DFT results

## Fe2Ru9Cu [P4/mmm], -1.5% biaxial strain in the (001) plane
DFT-PBEsol results
net magnetic moment: 0.00 μB/atom

## C₁₀H₃₄N₄Na₂O₂₂P₄ [P-1, no. 2]
DFT-r2SCAN results
computed smallest direct gap: 4.668 eV

## Mg₂CuScS₄ [Amm2, no. 38]
optB88-vdW results
remark: doubtful: it includes the strain energy of another functional's geometry
energy relative to the I-42m order: 52.85 meV/atom

## CoPt [Amm2, no. 38]
PET-OMat-S (machine-learned potential) results
formation energy: -0.06 eV/atom
measured: CoPt (P4/mmm): formation enthalpy = -25 kJ/mol, or -0.13 eV/atom (thermochemical compilation)

## RbKCu₂F₆ [I422, no. 97], under an applied pressure of 4 GPa
DFT-r2SCAN results
volume: 12.7 Å³/atom

## magnesium metavanadate [C2/m, no. 12]
DFT-PBEsol results
computed band gap: 2.48 eV

## Li₂HgGeS₂Se₂ [Fmm2, no. 42], -1% (001) biaxial strain
SCAN+rVV10 results
mean electron effective mass: 0.19 m_e

## C₄F₆ [R-3m, no. 166], under biaxial strain of +3% in the (0001) plane, other dimensions fixed
HSE06+D3 results
remark: without LO-TO splitting
highest zone-center phonon frequency: 2441 cm-1

## β-tetrathiafulvalene (C₆H₄S₄)
HSE06+D3(BJ) results
remark: doubtful: the cell isn't fully relaxed
computed smallest direct gap: 2.671 eV

## C₁₆H₈N₂ [P-1, no. 2]
DD-RSH-CAM results
computed band gap: 3.04 eV

## KBaI₂Br [Pmmm, no. 47], geometry optimized under 1.5 GPa from a Pmmm cell
BLYP+D3 results
volume: 45.7 Å³/atom

## Mn2Co2Nb2O9 [P1]
DFT-r2SCAN results
largest spin moment on one atom: 4.450 μB